DFT results

Within PBE+D3, trigonal Se is found to have a volume of 25.7 Å3/atom. Experiment gives it a volume of 27.26 Å³/atom (diffraction).